First-principles data

With SCAN, we obtain for the barium antimonide BaSb (space group P-6m2) (remark: doubtful: it includes the strain energy of another functional's geometry) a formation energy of -1.13 eV per atom. As measured, Pt3Sn (Pm-3m) has a volume of 16.00 Å³/atom (diffraction). Calculations on L12 Pt3Sn with DFT-r2SCAN yield a volume of 16.3 Å³ per atom.